Computed values

When CaRuO₄ (Pbcn) is calculated with r2SCAN, the largest atomic moment is 0.84 μB, the magnetisation is 0.00 T and the lead of parallel spins over the best other order is -18 meV per magnetic atom. We ran r2SCAN on TiTa₂Mo (Immm) and found that its formation energy is -0.07 eV per atom. When Cu4GaAl7O16 (P2/m) is calculated with r²SCAN+U, the formation energy is -2.50 eV per atom. When orthorhombic YMnO₃ (Pnma) is calculated with r2SCAN, the shear modulus is 80 GPa and the Young's modulus is 208 GPa. We ran r2SCAN on Lu₂WO₆ (P2/c) and found that its elongation of the equilibrium shape is 1.03, its flatness of the equilibrium shape is 1.05, its share of the equilibrium shape on its main form of face is 42 %, its mean surface energy of the equilibrium shape is 1.079 J/m², its formation energy of a 5 nm particle is -3.174 eV per atom and its sphericity of the equilibrium shape is 0.89. We ran r²SCAN+rVV10 on the LiTeBr₄(-111) surface (P-1) and found that its surface energy is 0.13 J/m². We ran HSE06 on NaBiO₂ (C2/c) and found that its volume is 15.8 Å³ per atom. Measurements on it find a volume of 15.60 Å³/atom (diffraction). We ran r2SCAN on the Be₈Sn₇GeAs₁₂P₄(120) surface (P1) (remark: may be polar) and found that its surface energy is 0.95 J/m². When Y₃Pd₃InAl₂ (Amm2) is calculated with r²SCAN+rVV10, the elongation of the equilibrium shape is 1.02, the flatness of the equilibrium shape is 1.004, the share of the equilibrium shape on its main form of face is 34 %, the mean surface energy of the equilibrium shape is 1.48 J/m², the formation energy of a 5 nm particle is -0.660 eV per atom and the sphericity of the equilibrium shape is 0.96. We ran r2SCAN on Pd6PbBi (P4/mmm) and found that its density is 12.84 g/cm³, its energy above competing phases is 9 meV/atom, its cohesive energy is 3.98 eV/atom and its states at Fermi level is 0.38 per eV per atom. When ordered Hg₀.₂₅Zn₀.₇₅Se (I-42m) is calculated with r²SCAN+rVV10, the density is 6.19 g/cm³, the energy above competing phases is 13 meV/atom and the cohesive energy is 2.75 eV/atom. We ran HSE06 on AcAlO₃ (Pm-3m) and found that its computed band gap is 5.59 eV. When YHfF₇ (P2₁) is calculated with r2SCAN, the density is 4.81 g/cm³, the energy above competing phases is 14 meV/atom and the cohesive energy is 6.09 eV/atom. When Sc₁₆HfGe₁₅O₅₆ (R-3m) is calculated with r2SCAN, the volume is 10.2 Å³ per atom. When AgZn3InS5 (P21) is calculated with r2SCAN, the bulk modulus is 70 GPa. When CdAl₄O₇ (C2/c) is calculated with HSE06, the computed least direct gap is 4.92 eV and the computed band gap with spin-orbit coupling is 4.92 eV. When LuBi3O6 (Ia-3) is calculated with HSE06, the computed least direct gap is 3.58 eV. When Sr₈As₅I (I-4) is calculated with DD-r²SCANH with spin-orbit coupling, the computed band gap is 2.46 eV. We ran r2SCAN on the Hf₅Hg₃(103) surface (P4/mmm) and found that its surface energy is 1.72 J/m². When Ti3SnC2 MAX phase (P63/mmc) is calculated with r2SCAN, the magnetic moment is 0.00 μB per atom. We ran HSE06 on Ba3ZnO4 (R-3c) and found that its least vertical distance from the electrons' band to the next, near its edge, in HSE06, up to 5 eV is 0.61 eV. We ran the study of adsorption in BEEF-vdW (on RPBE's structures) on the (001) surface of NbSiAs (P4/nmm) and found that its spread of the adsorption energy of H over BEEF-vdW's ensemble is 0.08 eV. When Sc₃GaN (Pm-3m) is calculated with r²SCAN+rVV10, the formation energy is -1.32 eV per atom. When Ba2InNbO6 (Fm-3m) is calculated with a fit to the RPA's screening (on r²SCAN's bands), the inverse range of the screening is 1.43 Å⁻¹. We ran r2SCAN on Mn3Co2 (R-3m) and found that its shear modulus is 80 GPa and its Young's modulus is 196 GPa. We ran r2SCAN on CaB₂C₆ (Cccm) (NM calculation) and found that its computed band gap is 0.00 eV. When rock-salt BaO is calculated with HSEsol, the static dielectric constant is 58.2. Experiment gives it a static permittivity of 34 (dielectric measurement up to radio frequencies). When Sr₂CaF₆ (P-3m1) is calculated with a hybrid's calculation of manganese's light (HSE06 ΔSCF on r²SCAN+U's structure, scaled to measurement), the energy of Mn²⁺'s emission is 2.384 eV. When the Ta₅GaSn₂(100) surface (I4/mcm) is calculated with r2SCAN, the work function is 3.79 eV. We ran r2SCAN on the (11-23) surface of Mn4Sb3Te (P-6m2) and found that its work function is 4.52 eV. We ran r2SCAN on Au₁₀In₃ (P6₃/m) and found that its formation energy is -0.13 eV per atom. When LaNb₈O₁₄ (Pbam) is calculated with HSE06, the computed band gap is 0.00 eV.